Computed values

Crystal, Space group, Theory, Formation enthalpy [eV/atom], lab value
TbB2, P6/mmm, revTPSS, -0.61, -
Th3P4-type Nd3Te4, -, AM05, -1.44, -
cesium antimony bromide (Cs3Sb2Br9), P-3m1, rVV10, -1.22, -
C16 Zr2Ni, I4/mcm, r2SCAN meta-GGA, -0.31, "formation enthalpy = -93.61 kJ/mol (298 K, direct synthesis calorimetry)"
Heusler Pd2ZrAl, Fm-3m, rev-vdW-DF2, -0.82, -
rock-salt BaTe, Fm-3m, rev-vdW-DF2, -1.84, formation enthalpy = -269.6 kJ/mol
KYbW2O8, C2/c, r2SCAN+D3, -2.70, -
LaAu, Pnma, rVV10, -0.85, -